Calculated properties

According to r2SCAN meta-GGA, MoTaC2 in R3m has a bulk resistivity × MFP, basal plane of 10.92 10⁻¹⁶ Ω m² and a c-axis resistivity scaling figure of merit (ρ0λ) of 8.622 10⁻¹⁶ Ω m².
At the DFT (PBEsol) level, ordered Mg0.5Zn0.5Te in P3m1 shows a calculated smallest valence-to-conduction band gap at the same k-point of 1.258 eV.
According to r2SCAN+rVV10, Li4HCl3 in Pm-3m (remark: doubtful: it includes the strain energy of another functional's geometry) has an enthalpy of mixing ΔH_mix from the Fm-3m end members LiCl and LiH of 76.85 meV atom⁻¹.
According to PET-OMat-S (machine-learned potential), NaMgAs in P4/nmm (ε_biax = +1% in the (001) plane) has an average volume per atom of 23.7 Å3/atom. In experiments on unstrained NaMgAs (P4/nmm), the volume is 23.26 Å³/atom (diffraction).